In experiments on the (110) surface of NiAl (Pm-3m), the work function is 4.8 eV (single crystal, (110) face). We ran revPBE on the (1 1 0) surface plane of β-nickel monoaluminide (t_film = 16.4 Å) and found that its E_vac − EF is 4.49 eV. We ran DFT-PBEsol on the (11-20) surface plane of PdPtSbSn in P3m1 (t_film = 8.2 Å) and found that its E_vac − EF is 4.72 eV.